According to optB88-vdW, Ti3Pt3GeSi2 (Imm2) (remark: doubtful: it includes the strain energy of another functional's geometry) has a formation energy of -0.9 eV per atom.

At the PBEsol+SOC level, Sc3AgIn2 (P4/mmm, tetragonal) shows a calculated E_gap of 0.0 eV.

According to HSE06+D3(BJ), TaPt2Se4STe (Cm, monoclinic) has a calculated E_gap of 0.0 eV.

According to r²SCAN, Cd3ZnSe4 (Amm2, orthorhombic) has a formation energy of -0.8 eV per atom.

At the HSE06 level, Ti3Ge (Pm-3n) shows a calculated E_gap of 0.0 eV.

At the PET-MAD-S 1.6 (machine-learned potential) level, MgCd3TeS2Se (Pm, monoclinic) shows a mean atomic volume of 28 Å³/atom.

According to TM, MgY2Co2 (Immm) (at 1.5 GPa) has a DOS within ~0.2 eV of EF of 0.584 states/eV per atom.

According to modified Tersoff (force field), Si (Ia-3, cubic) (6 GPa) has a mean atomic volume of 17 Å³/atom. Experimentally, Si (Ia-3) at ambient pressure has a volume of 18.26 Å³/atom (diffraction).

At the G0W0+BSE level, In3AlO6 (P-6m2, hexagonal) (under uniaxial strain of +0.8% in the [11-20] direction) shows a n_BSE(589 nm) of 1.989.

According to HSE06, MgRh5 (R32) (-1.2% biaxial strain in the (0001) plane) has a DOS within ~0.2 eV of EF of 0.914 states/eV per atom, a ΔE vs. the undeformed cell of 5.721 meV per atom and an average in-plane stress (tensile positive) of -5.430 GPa.

According to HSE06, Ge2TiCl8 (C2/m) has a calculated E_gap of 2.3 eV.

According to evGW0@PBEsol, Ca3SSe2 (Immm, orthorhombic) has a calculated E_gap of 3.8 eV.